Computed values

According to PET-OMAD-S (machine-learned potential), YNiC2 (Amm2, No. 38) ((001) plane strained biaxially by -1%) has a mean atomic volume of 11.7 Å³ per atom.

At the LDA level, AlSb (R-3m) (at 4 GPa) shows a minimum optical phonon frequency ω_min at the Γ point (imaginary modes negative) of 68.20 1/cm.

According to PBE, rocksalt cesium fluoride ((001) plane strained biaxially by +2%) (remark: without LO-TO splitting) has a maximum zone-center phonon frequency (no LO-TO splitting) of 116 1/cm. Measurements on CsF (Fm-3m) find a highest zone-centre phonon of 127 cm⁻¹ (film, far-infrared transmission).

At the PET-MAD-S 1.6 (machine-learned potential) level, WRuO4 (Cmmm) (-2% biaxial strain in the (010) plane) shows a mean atomic volume of 10.5 Å³ per atom.

At the PET-OMat-S (machine-learned potential) level, PrBC (I4mm, No. 107) shows a minimum optical phonon frequency ω_min at the Γ point (imaginary modes negative) of 149.8 1/cm.

At the RPBE level, Mg3ZnO4 (Cmmm) shows a relative energy vs. the C2/m ordering with 42% heteroatomic pairs of 0.885 meV/atom.

At the HSE06@PBE level, beta-tin nitride shows a theoretical band gap E_g of 1.30 eV. Experiment gives Sn3N4 (γ, spinel, Fd-3m) a band gap of 1.6 eV (direct, approximate).

According to PBE+D3(BJ), Sb2O3 (Pccn) has a lattice parameter along the a axis of 4.859 Å, a lattice parameter b of 12.44 Å, a c of 5.445 Å, a ρ_calc of 5.881 g/cm^3 and a ⟨d_NN⟩ of 2.030 Å. In experiments on it, a = 4.917, b = 12.478, c = 5.414 Å (valentinite (orthorhombic), 300 K, powder XRD full-profile refinement, on the paper's own axes) and the density is 5.76 g/cm³ (valentinite, 298 K).

At the CHGNet 0.3.0 (machine-learned potential) level, ordered Ge2.5Si0.5N4 (Pm, No. 6) (+2.4% shear, axes [010] and [001]) shows an energy relative to the unstrained structure of 0.644 meV/atom and a shear stress of 0.704 GPa.

According to optB88-vdW, Pd3Co3Si2Ge (Pm, No. 6) (+6.75% shear, axes [001] and [010]) has a net magnetization of 0.20 μ_B/atom.

According to PBE, indium (I4/mmm, No. 139) (at 2 gigapascals) has a mean atomic volume of 26.1 Å³ per atom. When In (I4/mmm) at ambient pressure is measured, the volume is 26.02 Å³/atom (diffraction).

According to PW91, zincblende hafnium nitride ((001) plane strained biaxially by -1.2%) has a mean atomic volume of 14.6 Å³ per atom. Experimentally, unstrained HfN (Fm-3m) has a volume of 11.53 Å³/atom (diffraction).

According to PBEsol, CaMnBi2 (P4/nmm, No. 129) (remark: not the ground state) has a mean atomic volume of 25.8 Å³ per atom. Experimentally, it has a volume of 28.05 Å³/atom (diffraction).

At the PBEsol level, anatase titanium dioxide ((001) plane strained biaxially by +3%) (remark: doubtful) shows a minimum optical phonon frequency ω_min at the Γ point (imaginary modes negative) of 46.57 1/cm.

According to rSCAN, SrNi2Ge2 (I4/mmm, No. 139) has a mean density of states in a window of roughly ±0.2 eV centred on E_F of 0.595 states/eV per atom.

At the PET-OMat-S+D3(BJ) (machine-learned potential) level, Fe2Si3 (P-4c2, No. 116) shows a minimum optical phonon frequency ω_min at the Γ point (imaginary modes negative) of -27.84 1/cm.

At the PBEsol+D3(BJ) level, Ga5AlN6 (R3, No. 146) (ε_[0001] = -0.5%, uniaxial) shows a theoretical band gap E_g of 2.35 eV.

At the PBEsol level, ZrTa3Si4 (Pmmm, No. 47) (in the unit cell of NbTa3Si4) shows a mean density of states in a window of roughly ±0.2 eV centred on E_F of 0.377 states/eV per atom.

At the LDA level, ordered Sn0.5Ge0.5Se (Pmc21, No. 26) ((001) plane strained biaxially by +1.5%) shows an orientationally averaged effective hole mass (harmonic average) of 0.416 mₑ.

At the RPBE level, TiTaCo6 (P4/mmm, No. 123) (ε_[100] = +1.2%, uniaxial) shows a mean atomic volume of 12.1 Å³ per atom.

According to PET-OMAD-S (machine-learned potential), Ta4WTiC6 (P3m1, No. 156) (remark: without LO-TO splitting) has a maximum zone-center phonon frequency (no LO-TO splitting) of 709 1/cm.

According to LDA, nickel(II) oxide (R-3m, No. 166) (ε_[0001] = +2.4%, uniaxial) has a largest local spin magnetic moment μ_spin of 1.161 μB. Measurements on unstrained NiO (NaCl type, rhombohedrally distorted, R-3m) find an ordered moment of 1.8 μB (for Ni).

According to MACE-MPA-0 (machine-learned potential), CoNi2Cu3Sn2 (Pm) has a Voigt–Reuss–Hill shear modulus of 44.30 GPa, a VRH-averaged elastic modulus E of 120.0 GPa, a ν_H of 0.354, a polycrystalline longitudinal sound velocity of 4.595 km/s, a shear sound speed (polycrystalline) of 2.181 km/s and an elastic Debye temperature θ_D of 307.0 K.

According to r2SCAN+rVV10, cobalt aluminide (R-3m, No. 166) has a net magnetization of 0.84 μ_B/atom.